* trigonal ZnCdSnO3 (space group P-3m1, trigonal): vdW-DF2 computed band-gap energy 0.00 eV
* hexagonal Pt3ZrSi2 (space group P6/mmm, hexagonal): PET-OMat-S (machine-learned potential) second-order elastic constant C44 28.02 GPa, Poisson's ratio (Voigt–Reuss–Hill average) 0.395, longitudinal wave speed cL in a polycrystal 4.424 km s⁻¹, transverse acoustic velocity vT in polycrystalline form 1.842 km s⁻¹, Debye temperature derived from elastic moduli 244.2 K
* trigonal Al3AgIrMo3 (space group P3m1, trigonal): DFT (LDA) computed band-gap energy 0.00 eV
* cubic Cu3N, (001) biaxial strain, ε = +1.5%: PET-OMat-S (machine-learned potential) (remark: without LO-TO splitting) top zone-centre optical mode 665 cm⁻¹; vs expt.: Cu3N (cubic anti-ReO3, Pm-3m): highest zone-centre phonon = 629.1 cm⁻¹ (film, FTIR reflectivity and transmissivity)
* orthorhombic CrTe2 (space group Cmcm, orthorhombic): PBEsol+DMFT largest lasting magnetic moment of any d shell in the paramagnetic regime 2.683 μB, largest equal-time local magnetic moment of any d shell 3.126 μB
* monoclinic ThSe2Cl2 (space group C2/m, monoclinic), (001) biaxial strain, ε = +3%: DD-r2SCANH computed band-gap energy 2.65 eV
* monoclinic Al2ScBN4 (space group Pm, monoclinic): DFT (r2SCAN) atomic volume 10.2 Å3/atom
* rhombohedral Pb2AlLiO6 (space group R3, rhombohedral): DFT (r2SCAN) heat of formation -1.74 eV/atom